Computed values

| Crystal | Symmetry | Case | Functional | Remark | Result | experiment |
|---|---|---|---|---|---|---|
| Sr₂PbZr₃O₉ | #123 | at 4 GPa | DFT (PBE) | - | volume 14.2 A^3/atom | - |
| MgAgAuSn | #216 | - | PET-OMAD-S (machine-learned potential) | - | formation energy from the elements -0.23 eV per atom | - |
| CoPtPdNi | #6 | - | DFT (PBE) | - | net magnetic moment μ 0.83 μB/atom | - |
| Hf₂Zr₃N₅ | #166 | +1% [010] uniaxial strain | PET-OMAD-S (machine-learned potential) | - | total energy per atom referenced to zero strain 1.132 meV/atom; uniaxial stress σ (positive in tension) 3.098 GPa | - |
| LiFeO2 | P63mc | +1.5% biaxial strain in the (0001) plane, other dimensions held | MACE-MPA-0 (machine-learned potential) | not the ground state | total energy per atom referenced to zero strain 4.968 meV/atom; average of the two in-plane principal stresses (tension taken as positive) 5.330 GPa | - |
| GaAlSb₂ | #160 | at 3 GPa | PBE0@PBE | - | computed bandgap 1.74 eV | - |
| MoReS4 | P-6m2 | - | rVV10 | - | volume 18.5 A^3/atom | - |
| Li₂BiNbO₆ | #146 | +2% biaxial strain parallel to (10-10) | HSE06@PBE | - | computed minimum direct band gap 2.638 eV | - |
| rock-salt KI | - | - | DFT (PBEsol) | - | computed minimum direct band gap 3.861 eV | band gap 6.32 eV (from Wannier series limit, n=1 and 2 lines, optical exciton series) |
| GaAl2P3 | Cmc21 | Cmc21 order with 44% unlike pairs | GFN1-xTB (tight binding) | - | volume 21.8 A^3/atom | - |
| Mo₂Ru₂CN₃ | #156 | at 4 GPa | DFT (PBE) | - | electronic DOS in a window of about ±0.2 eV centered on the Fermi energy 0.836 states/eV per atom | - |
| cubic perovskite CsPbF₃ | - | -0.5% [001] uniaxial strain | CHGNet 0.3.0+D3(BJ) (machine-learned potential) | - | total energy per atom referenced to zero strain 0.193 meV/atom; uniaxial stress σ (positive in tension) -0.498 GPa | - |
| CoNiAsI | P3m1 | - | rev-vdW-DF2 | - | formation energy from the elements 0.03 eV per atom | - |
| Ni₃SeO₆ | #146 | - | DFT (PBEsol) | - | net magnetic moment μ 0.20 μB/atom | - |
| BaSrTi₂O₆ | #123 | - | hybrid DFT (HSE06) | - | computed minimum direct band gap 3.316 eV | BaSrTi2O6 (alloy, Pm-3m): smallest direct gap 3.96 eV (film, optical transmittance) |
| CeRu₄P₁₂ | #204 | - | PET-OMat-S (machine-learned potential) | - | volume 15.5 A^3/atom | - |
| Li₅TaO₅ | #12 | -0.75% [100] uniaxial strain | DFT (PBE) | - | longest O bond length in the first coordination shell 2.127 Å; mean lateral strain ε_lat 0.126 % | - |
| AuAlSe₂ | #194 | - | PBEsol+D3 | - | elastic tensor component C44 -2.48 GPa | - |
| Ge4S7Se | R3m | - | optB88-vdW | doubtful: it includes the strain energy of another functional's geometry | formation energy from the elements -0.28 eV per atom | - |
| NbS2 | - | sheet, on the lattice of NbSe2 | revPBE | - | E_vac − EF 6.08 eV | - |
| TaZr₂N₃ | #139 | - | DFT (PBEsol) | - | unit-cell edge length a 3.178 Å; length of lattice vector c 13.46 Å; density 9.907 g/cm3; mean nearest-neighbour (NN) spacing 2.218 Å | - |
| B20 CoSi | P213 | - | DFT (PBE) | - | frequency of the lowest Γ-point optical mode (negative values denote imaginary frequencies) 188.1 cm-1 | - |
| NaTlZn₂F₆ | #25 | - | DFT (PBEsol) | - | static dielectric constant 24.6 | - |
| InGaAlP₃ | #156 | +1% biaxial strain parallel to (10-10) | HSE06@PBE | - | computed minimum direct band gap 1.932 eV | - |